Al5As4P [R3m, No. 160], (11-20) face, 8.0 Å film / rev-vdW-DF2 (remark: doubtful: it includes the strain energy of another functional's geometry) / γ_surf 0.90 J/m^2
orthorhombic antimony triselenide, free-standing 2D crystal, 2 layers / TPSS / IP 5.06 eV; vs experiment: Sb2Se3 (orthorhombic, Pbnm setting, Pnma): ionisation energy 5.13 eV ((100) face, XPS valence band edge and secondary electron cut-off)
Al3C3Zn [R3m, No. 160] / DFT-PBEsol / average DOS within approximately ±0.2 eV of the Fermi level 0.461 states/eV per atom
HfN2Ti [P-6m2, No. 187], (11-20) face, 7.5 Å film / DFT (LDA) / vacuum work function 4.06 eV
AsIn3PSb [P3m1, No. 156], (11-20) face, 8.7 Å film / DFT-PBE (remark: doubtful: it includes the strain energy of another functional's geometry) / γ_surf 0.39 J/m^2
In3P2Sb [Imm2, No. 44] / DFT-HSE06 / calculated lowest direct bandgap 0.485 eV
AgAu3Pt [P1, No. 1] / PET-OMat-S (machine-learned potential) / bulk elastic modulus 142 GPa
zirconium cobalt hydride [Cmcm, No. 63] / DFT-PBE / average DOS within approximately ±0.2 eV of the Fermi level 0.380 states/eV per atom / spin polarisation in the vicinity of the Fermi level 4.79 % / highest spin moment of any atom 0.612 μ_B
CNZr2 [P4/nmm, No. 129], (100) face, 9.8 Å film / DFT-PBEsol / average DOS within approximately ±0.2 eV of the Fermi level 0.390 states/eV per atom
GeSn [P3m1, No. 156], Pb substitutional on Sn, 1 in 18 / HSE03 (remark: doubtful: the step to a band edge, which was taken from another method's bands, may not hold here) / calculated energy gap between occupied and unoccupied states 0.000 eV
Ga5P4Sb [Imm2, No. 44], (100) face, 6.0 Å film / DFT-PBEsol / IP 5.24 eV
Mo5Nb [Cmmm, No. 65], (010) face, 4.5 Å film / DFT-PBEsol / vacuum work function 4.54 eV
TcO2 [P21/c] / revPBE / heat of formation -1.35 eV per atom; vs experiment: formation enthalpy -103.7 kcal/mol, or -1.499 eV/atom (298 K)
GeO8Si3 [Cmmm, No. 65], neutral Ge on the Si site (site 1 of 2), 24-atom cell, from the pure elements / DFT-r2SCAN (remark: doubtful: it includes the strain energy of another functional's geometry) / ΔE_f 3.12 eV
HfN3Ti2 [Immm, No. 71], (001) face, 18.5 Å film / DFT (LDA) / vacuum work function 3.64 eV
ReFe3 [P63/mmc], (0001) surface, 6.0 Å film / DFT-PBEsol (remark: doubtful) / average DOS within approximately ±0.2 eV of the Fermi level 1.350 states/eV per atom
AlN2Y [R-3m, No. 166], Zn substitutional on Y, 1 in 7 / DFT-PBEsol / ΔE_sub 4.01 eV
BrClIn2 [Amm2, No. 38] / GLLB-SC / effective mass of electrons 0.28 mₑ
CuInSSe [Cc] / PET-OMat-S (machine-learned potential) (remark: without LO-TO splitting) / highest optical phonon frequency at Γ 285 1/cm
CdIn [Cmmm, No. 65], (010) face, 18.9 Å film / revPBE / vacuum work function 3.87 eV
AlGaTe2 [P3m1, No. 156], free-standing 2D crystal, 1 layer / PBE+D3 (remark: doubtful) / IP 5.12 eV
AlInN4Sc2 [Pmm2, No. 25] / r2SCAN+rVV10 / calculated largest spacing between adjacent energy levels near the Fermi level 1.595 eV / calculated energy gap between occupied and unoccupied states 1.595 eV
Hf4S5Se3, free-standing 2D crystal / DFT-PBEsol / CBM depth below vacuum 5.24 eV
SSeW, neutral S vacancy (site 2 of 3) in a sheet, 27-atom cell / DFT-PBEsol (remark: doubtful) / IP 5.60 eV